DFT results

formula	space group	case	method	V/N [Å3/atom]	measured
AlGaP2	#115	-	PBE+D3	20.5	-
AgZr2	#139	+1.5% biaxial strain in the (001) plane	PET-OMat-S (machine-learned potential)	21.7	unstrained AgZr2 (I4/mmm): volume 21.08 Å³/atom (diffraction)